## C15 HfV$_{2}$
PBE results
density: 9.50 g/cm³
energy above competing phases: 37 meV/atom
cohesive energy: 5.69 eV/atom
states at Fermi level: 2.50 per eV per atom
experimental value: density 9.3 g/cm³ (Laves C15)

## orthorhombic Cl (Cmce, no. 64), spin polarisation off
PBE results
computed least direct gap: 2.30 eV

## trigonal Li$_{7}$Ti$_{2}$Ag$_{6}$ (P$\bar{3}$m1, no. 164)
r2SCAN results
volume: 16.9 Å³/atom

## monoclinic Co(OH)$_{3}$ (P2$_{1}$, no. 4)
r2SCAN+U+rVV10 results
energy of formation: -1.14 eV/atom
experimental value: Co(OH)3 (phase not stated): formation enthalpy -716.7 kJ/mol (298 K)

## tetragonal Ca$_{2}$SiB$_{2}$O$_{7}$ (P$\bar{4}$2$_{1}$m, no. 113)
HSE06 results
computed band gap: 7.68 eV

## Y3Si5 (P-62m)
PBE results
density: 4.30 g/cm³
energy above competing phases: 10 meV/atom
cohesive energy: 5.11 eV/atom
states at Fermi level: 0.37 per eV per atom

## Rb2AgTaSe4 (Fddd)
PBE results
net moment: 0.00 μB/atom

## Cs3Mo2Br9 (P-3m1)
r2SCAN+rVV10 results
volume: 32.6 Å³/atom
experimental value: Cs3Mo2Br9 (P63/mmc): volume 33.18 Å³/atom (diffraction)

## monoclinic Zr$_{6}$Ta$_{3}$Mo$_{2}$C$_{9}$ (C2/m, no. 12)
r2SCAN results
volume: 13.0 Å³/atom

## cubic ScNi$_{4}$In (F$\bar{4}$3m, no. 216)
r2SCAN results
density: 8.21 g/cm³
energy above competing phases: -54 meV/atom
cohesive energy: 4.57 eV/atom
states at Fermi level: 0.74 per eV per atom

## tetragonal WOBr$_{3}$ (P4$_{2}$/mnm, no. 136)
r2SCAN+U+rVV10 results
largest atomic moment: 0.42 μB
magnetisation: 0.00 T
lead of parallel spins over the best other order: -2 meV per magnetic atom

## rhombohedral Ba$_{2}$NiCoO$_{6}$ (R$\bar{3}$m, no. 166)
r2SCAN results
largest atomic moment: 1.59 μB
magnetisation: 0.28 T
lead of parallel spins over the best other order: 11 meV per magnetic atom